First-principles data

* cubic boron monoarsenide (#216): r2SCAN+D3 atomic volume 13.5 Å3/atom [experiment: volume 13.63 Å³/atom (diffraction)]
* orthorhombic PdSe2 (Pbca): PBE0 atomic volume 24.8 Å3/atom [experiment: volume 21.20 Å³/atom (diffraction)]
* ilmenite NiTiO3 (R-3): HSE06 atomic volume 10.0 Å3/atom [experiment: volume 10.08 Å³/atom (diffraction)]
* Gd$_{5}$Si$_{3}$ (#193): BEEF-vdW atomic volume 25.8 Å3/atom [experiment: volume 25.19 Å³/atom (diffraction)]
* stannite copper zinc tin selenide: PBE+D3 atomic volume 22.9 Å3/atom [experiment: volume 22.93 Å³/atom (diffraction)]
* Dy$_{4}$GaSbS$_{9}$ (#41): HSE06+D3 atomic volume 20.7 Å3/atom [experiment: volume 21.73 Å³/atom (293 K, diffraction)]
* CsErZnSe$_{3}$ (#63): r2SCAN+D4 atomic volume 29.5 Å3/atom [experiment: volume 29.45 Å³/atom (153 K, diffraction)]
* strontium magnesium tetrafluoride (#4): BEEF-vdW atomic volume 14.3 Å3/atom [experiment: volume 13.31 Å³/atom (298 K, diffraction)]